| Compound | Symmetry | System | Functional | Remark | Result | observed |
|---|---|---|---|---|---|---|
| BaZrAs2O8 | C2/m | Y substituting for Ba, 1 in 4 | hybrid DFT (HSE06) | - | calculated widest gap near the Fermi level 5.218 eV; calculated gap between filled and empty levels 0.000 eV | - |
| HfGe | Cmcm, No. 63 | - | DFT (LDA) | - | density of states within about 0.2 eV of the Fermi level 0.343 states/eV per atom; mean Fermi velocity 4.496 10⁵ m/s | - |
| ilmenite-type ZnGeO3 | - | - | PBE0-1/3 | - | calculated widest gap near the Fermi level 6.233 eV; calculated gap between filled and empty levels 6.233 eV | - |
| Ta2TiO6 | P42/mnm | (001) surface, 8.9 Å film | MACE-MPA-0 (machine-learned potential) | - | surface energy 1.16 J/m2 | - |
| Zr3Ir2RhGa3 | P-62m | (10-10) surface, 6.2 Å film | DFT-PBEsol | - | surface energy 2.32 J/m2 | - |
| Ba2ScTiO6 | Fm-3m | - | DFT (r2SCAN) | doubtful: two programs disagree under PBEsol | magnetic moment 0.10 μB/atom | - |
| Hf6NbC7 | R-3m | neutral Hf vacancy (site 2 of 3), 42-atom cell | OFR2 | - | density of states within about 0.4 eV of the Fermi level 0.277 states/eV per atom | - |
| TaRh3 | P63/mmc, No. 194 | (0001) slab, d_slab = 11.0 Å | HISS | - | calculated band gap 0.00 eV | - |
| Ta8Ga | Immm, No. 71 | - | DFT-PBEsol | - | density 16.06 g/cm³; mean distance to the nearest neighbour 2.818 Å; mean distance from Ga to its 8 nearest neighbours 2.816 Å | - |
| BaAu8Cu4 | C2/m, No. 12 | - | hybrid DFT (HSE06) | doubtful | density of states within about 0.4 eV of the Fermi level 0.197 states/eV per atom | - |
| IrNiSi | F-43m | Ga substituting for Si, 1 in 8 | hybrid DFT (HSE06) | - | substitution energy 1.68 eV | - |
| NiF3 | - | (11-20)-oriented slab, around 10 angstroms thick, outermost fluorine swapped out for bromine | DFT (r2SCAN) | - | calculated band gap 0.00 eV | - |
| Ti2V2N | P4/mmm, No. 123 | - | hybrid DFT (HSE06) | - | bulk modulus 215 GPa | - |
| GaAl2As3 | Cm | - | DFT-PBEsol | - | electron effective mass 0.08 m_e | - |
| AgCuAu2Sn2 | Immm, No. 71 | (1 0 0) slab, d_slab = 4.0 Å | WC | doubtful | density of states within about 0.2 eV of the Fermi level 0.345 states/eV per atom | - |
| CdI2-type VBr2 | P-3m1, No. 164 | nanosheet, 4L | DFT (LDA) | not the ground state | electron affinity 3.89 eV | - |
| CaGa2Al | Pnma | (001) surface, 11.2 Å film | HISS | - | density of states within about 0.2 eV of the Fermi level 0.231 states/eV per atom | - |
| TaMo2B2 | P4/mbm, No. 127 | Al dopant on a B site, 1 out of 12 | DFT (LDA) | - | density of states within about 0.4 eV of the Fermi level 0.451 states/eV per atom | - |
| cubic double perovskite Sr2AlNbO6 | - | Ru dopant on an Al site, 1 out of 4 | vdW-DF-cx | doubtful: it includes the strain energy of another functional's geometry | substitution energy 6.16 eV | - |
| Ru2RhCoAl4 | R3m, No. 160 | (11-20) slab, d_slab = 6.2 Å | SevenNet-0 (machine-learned potential) | - | surface energy 2.21 J/m2 | - |
| Ruddlesden-Popper Sr2TiO4 | - | - | DD-r2SCANH | - | calculated widest gap near the Fermi level 4.309 eV; calculated gap between filled and empty levels 4.309 eV | optical gap 3.46 eV (from a Tauc plot for an indirect gap, at an unstated temperature, by diffuse reflectance, on a powder) |
| NbRuP | Pnma, No. 62 | (0 1 0) slab, d_slab = 7.4 Å | MACE-MPA-0 (machine-learned potential) | - | surface energy 2.22 J/m2 | - |
| ordered Sc0.5In0.5N | C2/c, No. 15 | Sn dopant on an In site, 1 out of 8 | DFT (r2SCAN) | - | lattice constant a 11.23 Å; lattice constant b 6.482 Å; lattice constant c 5.607 Å; mean distance from the doped site to its 6 nearest neighbours 2.260 Å; change in volume per atom 0.143 % | - |
| MoNi2Zn | P4/mmm, No. 123 | (1 1 0) slab, d_slab = 11.1 Å | BEEF-vdW | - | density of states within about 0.2 eV of the Fermi level 0.730 states/eV per atom | - |